DFT results

According to HSE06, rhombohedral Hg2Zn3Se4Te (space group R3m) (under 2 GPa pressure) has a theoretical minimum vertical band gap of 0.760 eV.

According to PBEsol, BaCaPH (space group P63mc) has a Debye temperature derived from elastic moduli of 257.4 K.

At the MACE-MPA-0 (machine-learned potential) level, monoclinic CuFeO2 (space group C2/m) (under biaxial strain of +1.2% in the (001) plane) (remark: doubtful) shows a strain energy per atom of 2.332 meV atom⁻¹ and a mean in-plane stress (negative in compression) of 2.543 GPa.

At the PET-OMAD-S+D3(BJ) (machine-learned potential) level, triclinic C3H6N8 (space group P-1) (under 2 GPa pressure) shows an atomic volume of 7.5 Å³ per atom. When C3H6N8 (P-1) at ambient pressure is measured, the volume is 8.57 Å³/atom (150 K, diffraction).

At the GAM level, alpha-SnSe (strained +1.2% in shear between [100] and [010]) shows a hole effective mass (harmonic mean over directions) of 0.313 m0 and a median energy of optical transitions of 2.810 eV. Experiment gives unstrained SnSe (orthorhombic, distorted NaCl, Pnma) a hole mass of 0.15 m_e.

According to rev-vdW-DF2, monoclinic AsSb (space group P2_1/m) has an atomic volume of 28.9 Å³ per atom. Experimentally, AsSb (R-3m) has a volume of 25.35 Å³/atom (diffraction).

According to optB88-vdW, monoclinic Ga2NP (space group Cm) has a DOS near EF (about ±0.4 eV) of 0.030 states/eV per atom.

At the HSE06+D3 level, trigonal ZrP2O6H2 (space group P-3m1) (under biaxial strain of +1.6% in the (0001) plane) shows a theoretical minimum vertical band gap of 5.915 eV, a strain energy per atom of 4.135 meV atom⁻¹ and a mean in-plane stress (negative in compression) of 3.376 GPa.

At the r2SCAN level, orthorhombic Ti4IrZn3 (space group Pmmm) (remark: doubtful: it relaxed to a cell whose proportions differ from the given one's by over 8%) shows a ΔEf of -0.42 eV per atom.

According to N12, orthorhombic Nb3Mo13 (space group Amm2) (under biaxial strain of -2.4% in the (001) plane) has a DOS near EF (about ±0.4 eV) of 0.575 states/eV per atom.

At the r2SCAN level, Zr2Ta2NbCo (space group C2/m) (-1% uniaxial strain along [001]) shows a DOS near EF (about ±0.2 eV) of 0.665 states/eV per atom, a strain energy per atom of 1.075 meV atom⁻¹ and an applied uniaxial stress (σ > 0 for tension) of -1.815 GPa.

At the r2SCAN level, monoclinic CaZn3O4 (space group Cm) shows an atomic volume of 13.2 Å³ per atom.

According to HSE06, Cs2PdHg2Cl8 (space group C2/m) has a theoretical electronic band gap of 3.57 eV.

At the HSE06+D3 level, cubic SF6 (space group Im-3m) (under 6 GPa pressure) shows an atomic volume of 11.1 Å³ per atom. Experiment gives SF6 (C2/m) at ambient pressure a volume of 12.64 Å³/atom (diffraction).

At the HSE06 level, wolframite-type GaTaO4 ((001)-plane biaxial strain: +3%, cell clamped out of plane) (remark: doubtful) shows a hole effective mass (harmonic mean over directions) of 1.805 m0.

At the r2SCAN+rVV10 level, rhombohedral Zr3S5Se (space group R3) shows an atomic volume of 23.4 Å³ per atom.

According to r2SCANh, triclinic YSc2GaN4 (space group P1) (Cm-ordered, unlike-pair fraction 54%) has a theoretical electronic band gap of 1.70 eV.

At the rev-vdW-DF2 level, MnSeSN3Cl2 (space group P-1) shows a hole effective mass (harmonic mean over directions) of 1.908 m0 and a highest spin magnetic moment among all atomic sites of 2.059 Bohr magnetons.

According to revM11, SnTeS4 (space group P-1) (-1% biaxial strain in the (100) plane) has a theoretical minimum vertical band gap of 5.900 eV.

According to PBEsol, BaVCoP2 (space group I-4m2) has a DOS near EF (about ±0.2 eV) of 0.878 states/eV per atom, a spin polarisation near the Fermi level of 31.74 %, a highest spin magnetic moment among all atomic sites of 0.403 Bohr magnetons, a MCA energy (positive for easy-axis anisotropy) of -0.001 meV atom⁻¹, a uniaxial magnetocrystalline anisotropy constant Ku (positive for easy axis) of -0.010 MJ/m³ and an element-resolved orbital moment for the most magnetic element of 0.002 Bohr magnetons.

According to LDA, NTe (space group Cmcm) has a DOS near EF (about ±0.4 eV) of 0.240 states/eV per atom.

At the BLYP level, rhombohedral Ca2Ni6SiC (space group R-3m) (remark: doubtful: it includes the strain energy of another functional's geometry) shows a ΔEf of -0.37 eV per atom.

According to PBEsol+DMFT, tetragonal Ni12Ag3Sn (space group P4/mmm) has a largest lasting magnetic moment of any d shell in the paramagnetic regime of 0.455 Bohr magnetons, a maximum short-time (τ = 0) d-shell moment of 1.029 Bohr magnetons and a quasiparticle mass enhancement of 2.410.

At the HSE06 level, tetragonal Rh3Ni3Ru2Al8 (space group P4/mmm) shows a theoretical electronic band gap of 0.00 eV.

At the LDA level, Ru2Mo2Si3Ge (space group P4mm) shows a ΔEf of -0.35 eV per atom.

At the HSE06 level, orthorhombic Ga2ZrO5 (space group Cmcm) shows an absorption edge at α = 10 μm⁻¹ of 6.204 eV, a reflectivity at 589 nm of 9.855 %, a real part of the complex refractive index at 589 nm of 1.915, a k at 589 nm of 0.000, a real part of the complex refractive index at 193 nm of 2.593 and a k at 193 nm of 0.219.

At the PET-OMat-S (machine-learned potential) level, tetragonal LuZrBi (space group P4/nmm) shows an elastic stiffness c44 of 19.45 GPa and a Poisson's ratio (Hill) of 0.339.

According to HISS+SOC, CSe2 (space group P42/mnm) (started as P42/mnm) has a theoretical electronic band gap of 3.09 eV.

According to MACE-MPA-0 (machine-learned potential), monoclinic FeCo3Au3 (space group Cm) has a ΔEf of 0.16 eV per atom.

According to BEEF-vdW, orthorhombic W4IrPt3 (space group Fmm2) (+1.6% strain along [010], no Poisson relaxation) has a DOS near EF (about ±0.2 eV) of 0.597 states/eV per atom.

At the PBEsol level, rhombohedral Zn2LaBiO6 (space group R-3) shows a theoretical density of 6.734 g/cm3, a nearest-neighbor distance averaged over all atoms of 2.049 Å, a cell parameter a of 5.421 Å, a cell length c of 16.70 Å and a ⟨d⟩ from the Zn site to its 6 NNs of 2.183 Å.

At the GFN1-xTB (tight binding) level, ZrTi6C2N5 (space group Cm) (-2% uniaxial strain along [010]) shows a strain energy per atom of 3.821 meV atom⁻¹ and an applied uniaxial stress (σ > 0 for tension) of -7.230 GPa.